Computed values

compound & space group & system & functional & remark & result & experiment \\
\hline
CuF$_{2}$ & Pbca, No. 61 & -1% [100] uniaxial strain & LDA+U & - & net magnetization 0.00 μB/atom & - \\
SnGePCl & - & two-dimensional structure, biaxial in-plane strain ε = +2.25% & PBE & doubtful & harmonic average of the effective mass of holes over crystal directions 0.395 mₑ & - \\
α-cristobalite SiO$_{2}$ & P4$_{3}$2$_{1}$2, No. 96 & at 10 gigapascals & PBEsol & doubtful & harmonic average of the effective mass of holes over crystal directions 1.609 mₑ & - \\
Ca$_{2}$CdSnF$_{8}$ & P4mm, No. 99 & - & optB88-vdW & - & CBM effective mass 0.79 mₑ & - \\
cubic WO$_{3}$ & - & +1% [001] uniaxial strain & PBEsol & without LO-TO splitting & highest phonon wavenumber at q = 0 (without LO–TO splitting) 580 cm-1 & - \\
rutile SnO$_{2}$ & - & - & PBEsol & - & theoretical band gap 0.88 eV & band gap 3.6 eV (300 K, optical) \\
ordered SrTi$_{0.5}$Hf$_{0.5}$O$_{3}$ & Amm2, No. 38 & under biaxial strain of +1% in the (001) plane & PBE & - & E(ε) − E(0) 2.319 meV atom⁻¹; average in-plane stress (tensile positive) 2.945 GPa & - \\
WMoAl10 & P312 & - & optB88-vdW & doubtful: it includes the strain energy of another functional's geometry & E$_{form}$ -0.19 eV/atom & - \\
ordered Sc$_{0.5}$In$_{0.5}$N & P3m1, No. 156 & - & GW (G0W0 from PBE) & - & theoretical band gap 2.04 eV & - \\
CrZrCN & R3m, No. 160 & in the unit cell of CrTiCN & PBE & - & density of states N(E) averaged over approximately E$_{F}$ ± 0.2 eV 0.683 states/eV per atom; average band velocity magnitude at E$_{F}$ 2.644 10⁵ m/s; spin polarisation near the Fermi level 48.42 %; largest on-site spin moment 1.710 μ_B; direction-averaged Drude plasma frequency 4.630 eV; ω$_{p}$ (basal plane) 4.343 eV & - \\
rock salt CdS & Fm$\bar{3}$m, No. 225 & - & PBE & - & theoretical band gap 0.25 eV & CdS (P63mc): band gap 2.5 eV \\
alpha-LiH$_{2}$N & I$\bar{4}$, No. 82 & under biaxial strain of -1.5% in the (110) plane & r2SCAN & - & CBM effective mass 0.56 mₑ & - \\
ordered Mo$_{0.25}$W$_{0.75}$S$_{2}$ & Imm2, No. 44 & - & PBE+D3(BJ) & - & average volume per atom 17.4 Å3/atom & - \\
MoSn2S2Se4 & P-3m1 & - & rSCAN & - & density of states N(E) averaged over approximately E$_{F}$ ± 0.2 eV 0.207 states/eV per atom & - \\
Na2Fe2Ge2O7 & Ama2 & - & r2SCAN & - & net magnetization 0.00 μB/atom & - \\
Cr$_{2}$HfCN$_{2}$ & I4/mmm, No. 139 & - & SevenNet-l3i5 (machine-learned potential) & not the ground state & average volume per atom 10.3 Å3/atom & - \\
rutile FeF$_{2}$ & P4$_{2}$/mnm, No. 136 & under biaxial strain of +1% in the (001) plane & WC & - & net magnetization 0.00 μB/atom & FeF2 (amorphous): saturation moment per atom 1.3 μB (film, approximate; saturated at high field, below 21 K, magnetization) \\
vacancy-ordered double perovskite Cs$_{2}$HfI$_{6}$ & - & - & PBE & - & density ρ 4.623 g cm⁻³; average nearest-neighbor distance ⟨d$_{NN}$⟩ 3.174 angstrom; lattice parameter a 12.01 angstrom; mean distance between the hafnium site and the 6 closest atoms 2.867 angstrom & a = 11.609 Å (K2PtCl6 type) \\
CsRbFCl & P4mm & +0.5% uniaxial strain along [110] & HSE06@PBE & - & theoretical minimum direct band gap 6.287 eV & - \\
AlNbCo$_{6}$ & P4/mmm, No. 123 & - & LDA & - & net magnetization 0.15 μB/atom & - \\
H$_{4}$NF & P6$_{3}$mc, No. 186 & - & PBEsol & - & C$_{33}$ 43.85 GPa; C$_{44}$ 5.55 GPa; Poisson's ratio (Voigt–Reuss–Hill average) 0.410; longitudinal sound velocity v$_{l}$ (polycrystalline) 6.356 km/s; polycrystalline shear wave velocity 2.481 km/s; θ$_{D}$ from elastic constants 388.8 K & - \\
In$_{2}$AlN$_{3}$ & R3, No. 146 & - & PBE & - & density ρ 5.873 g cm⁻³; average nearest-neighbor distance ⟨d$_{NN}$⟩ 2.010 angstrom; lattice parameter a 5.919 angstrom; lattice parameter c 16.70 angstrom; mean distance between the indium site and the 4 closest atoms 2.169 angstrom & - \\
HfSnZr$_{2}$O$_{6}$S$_{2}$ & Fmm2, No. 42 & - & SevenNet-0 (machine-learned potential) & doubtful: it relaxed to a cell whose proportions differ from the given one's by over 8% & E$_{form}$ -2.45 eV/atom & - \\
CdGe$_{2}$SiTe$_{5}$ & P3m1, No. 156 & under biaxial strain of -1.6% in the (0001) plane & PBE & - & density of states N(E) averaged over approximately E$_{F}$ ± 0.2 eV 0.552 states/eV per atom & - \\